{"formula": "α-As2Te3", "case": "[001] axis strained uniaxially by +2%", "expt.": "unstrained As2Te3 (C2/m): volume 28.35 Å³/atom (300 K, diffraction)", "xc": "PET-MAD-S 1.6+D3(BJ) (machine-learned potential)", "volume [A^3/atom]": 29.7}
{"formula": "Pb3Ge5Se2Te6", "sg": "Cm, no. 8", "xc": "DFT-PBEsol", "calculated Eg (direct) [eV]": 0.263}
{"formula": "MoRhNi2", "sg": "P4/mmm", "xc": "v2-sregTM", "density of states N(E) averaged over approximately EF ± 0.2 eV [states/eV per atom]": 1.038, "avg. Fermi velocity vF [10⁵ m/s]": 2.648, "spin polarisation near the Fermi level [%]": 23.38, "maximum spin magnetic moment on a single atom [Bohr magnetons]": 0.535}
{"formula": "tin copper oxide SnCuO2", "sg": "P21/m, no. 11", "xc": "DFT (r2SCAN)", "volume [A^3/atom]": 13.1}
{"formula": "lithium aluminum niobium oxide LiAl2NbO6", "sg": "R3, no. 146", "xc": "DFT-PBEsol", "remark": "doubtful", "me* [m_0]": 2.39}
{"formula": "Ta6NbMo5", "sg": "Immm", "xc": "r2SCAN+rVV10", "volume [A^3/atom]": 16.7}
{"formula": "SrMnSn", "sg": "P4/nmm", "case": "at 1 GPa", "xc": "DFT (r2SCAN)", "volume change [%]": -2.285}
{"formula": "barium platinum nickel oxide Ba2PtNiO6", "sg": "Fm-3m, no. 225", "xc": "DFT (r2SCAN)", "volume [A^3/atom]": 13.0}
{"formula": "lead iridium sulfide PbIr2S6", "sg": "P-31m, no. 162", "xc": "DFT (r2SCAN)", "density of states N(E) averaged over approximately EF ± 0.2 eV [states/eV per atom]": 1.002}
{"formula": "Ga3Al2P4Sb", "sg": "R3m, no. 160", "case": "ε_biax = -1.5% in the (11-20) plane", "xc": "DFT (r2SCAN)", "volume [A^3/atom]": 21.4}
{"formula": "SiGe", "sg": "P-6m2, no. 187", "case": "ε_biax = +1.5% in the (10-10) plane, all other strains zero", "xc": "GLLB-SC", "me* [m_0]": 0.34}
{"formula": "MgInF5", "sg": "C2/c", "xc": "DFT (r2SCAN)", "remark": "doubtful", "mh* (harmonic average over directions) [m_0]": 3.794}
{"formula": "IrB2", "sg": "Pmmn", "xc": "DFT (r2SCAN)", "ΔHf [eV per atom]": -0.11}
{"formula": "Fe5Co2Ni intermetallic", "sg": "Cmm2, no. 35", "case": "[100] axis strained uniaxially by +2%", "xc": "PET-OMat-S (machine-learned potential)", "strain energy [meV per atom]": 0.880, "uniaxial stress (tension positive) [GPa]": 1.190}
{"formula": "AuZn5", "sg": "Cmmm", "xc": "MACE-MPA-0 (machine-learned potential)", "ΔHf [eV per atom]": -0.09}
{"formula": "Y2TiNiSi2", "sg": "P-4m2", "xc": "DFT-PBEsol", "total magnetic moment per atom [Bohr magnetons per atom]": 0.15}